WC run on orthorhombic H3GaNF3 (Aem2), +1.5% biaxial strain in the (010) plane finished: volume per atom = 9.1 Å3/atom [measured: unstrained H3GaNF3 (Aem2): volume 9.14 Å³/atom (diffraction)]